Computed values

AsMnMo(1 1 0) surface in F-43m, 9.9 Å film / GGA-PBEsol / largest spin moment on one atom: 1.339 μB
F6KU(11-20) surface in R-3, 11.5 Å film / LDA+U / largest spin moment on one atom: 0.834 μB
Co3Hf2Zr in P4/mmm / HSE (remark: doubtful) / largest spin moment on one atom: 1.630 μB
CaWO4 in I41/amd, F substituting for O, 1 in 24 / EV93 (remark: doubtful: differences from other cells or methods may come from unequal k-meshes, smearings or other settings) / largest spin moment on one atom: 0.634 μB
ClFr2H in R-3m, neutral francium interstitial (Fr_i), 28-atom cell / RS-DDH / largest spin moment on one atom: 0.013 μB
Al2MnV(1 1 0) surface in F-43m, 12.4 Å film / LDA (remark: doubtful) / largest spin moment on one atom: 2.264 μB
FeO6RaTe in P312 / LDA+U / largest spin moment on one atom: 3.800 μB
O4TaV(0 1 0) surface in P21/c, 7.0 Å film / HSE / largest spin moment on one atom: 1.663 μB
Rb3Mn2Br7 in I4/mmm / r²SCAN+rVV10 (remark: not the ground state) / largest spin moment on one atom: 4.604 μB
KMoPO5Cl in P4/nmm / rMS-RPBEl / largest spin moment on one atom: 0.866 μB [experiment: KMoPO5Cl (C2/m): ordered moment = 0.54 μB (for Mo, 1.5 K, neutron powder diffraction)]
Mg2NiO3(11-20) surface in P-3m1, 7.5 Å film / r²SCAN+rVV10 / largest spin moment on one atom: 1.673 μB
GdSbO4 in P2/c / HSE / largest spin moment on one atom: 6.927 μB
FrTe2V(0 0 1) surface in C2/c, 8.5 Å film / r²SCAN+D3(BJ) / largest spin moment on one atom: 2.233 μB
Ca2MnSnSe4 in P2/m, neutral Sn-on-Se antisite (next to 3 Ca, 1 Mn and 2 Sn), 32-atom cell / HSE / largest spin moment on one atom: 4.555 μB
HgMnO3 in R-3 / r²SCAN+rVV10 / largest spin moment on one atom: 2.603 μB
CuB2C8N8 (copper(II) tetracyanoborate), sheet / optPBE-vdW / largest spin moment on one atom: 0.684 μB